{"formula": "trigonal Y2LuScO6", "sg": "P3m1", "xc": "PBE", "lattice parameter a [Å]": 3.584, "lattice parameter c [Å]": 11.58, "theoretical density [g/cm^3]": 6.366, "mean NN distance [Å]": 2.219, "minimum first-shell coordination distance d_min of Y [Å]": 2.156, "longest center-to-vertex distance in the Y coordination polyhedron [Å]": 2.591}
{"formula": "orthorhombic ordered Sn0.5Si0.5O2", "sg": "C2221", "xc": "PBEsol", "remark": "doubtful", "m_h* (harmonic average over directions) [mₑ]": 3.803}
{"formula": "Zr4Al2CO", "sg": "P-3m1", "xc": "PBEsol", "theoretical density [g/cm^3]": 5.660, "mean NN distance [Å]": 2.437, "lattice parameter a [Å]": 3.245, "lattice parameter c [Å]": 14.38, "mean distance between the zirconium site and the 3 closest atoms [Å]": 2.271}
{"formula": "hexagonal Cr2SbTe", "sg": "P-6m2", "xc": "HSE06", "maximum atom-resolved spin moment [Bohr magnetons]": 3.672}
{"formula": "RhCuAl2", "sg": "P4/mmm", "case": "+2% biaxial strain in the (001) plane", "xc": "PET-OMAD-S (machine-learned potential)", "strain energy [meV per atom]": 3.644, "average in-plane stress (tensile positive) [GPa]": 2.182}
{"formula": "monoclinic HfSnSi2O8", "sg": "P2", "xc": "PBE", "CBM effective mass [mₑ]": 0.46}
{"formula": "monoclinic InBAl2As4", "sg": "Pm", "xc": "rev-vdW-DF2", "remark": "doubtful", "CBM effective mass [mₑ]": 0.25}
{"formula": "trigonal ordered In0.75Ga0.25Se", "sg": "P3m1", "case": "+0.5% biaxial strain in the (11-20) plane", "xc": "PBE+D3(BJ)", "strain perpendicular to the (11-20) plane [%]": -0.229}
{"formula": "monoclinic Nb3CoNi4Si4", "sg": "Pm", "xc": "PBEsol", "electronic density of states near the Fermi level (within about 0.4 eV) [states/eV per atom]": 0.709}
{"formula": "InGaP2", "sg": "P3m1", "case": "-1.6% uniaxial strain along [0001]", "xc": "LDA", "mean atomic volume [Å³/atom]": 22.0}
{"formula": "ST12 Ge", "case": "-1.2% uniaxial strain along [110]", "experiment": "unstrained Ge (P43212): volume = 20.45 Å³/atom (diffraction)", "xc": "Tersoff (force field)", "mean atomic volume [Å³/atom]": 21.7}
{"formula": "hexagonal CeAgSn", "sg": "P63mc", "xc": "PBE+D3", "maximum atom-resolved spin moment [Bohr magnetons]": 0.777}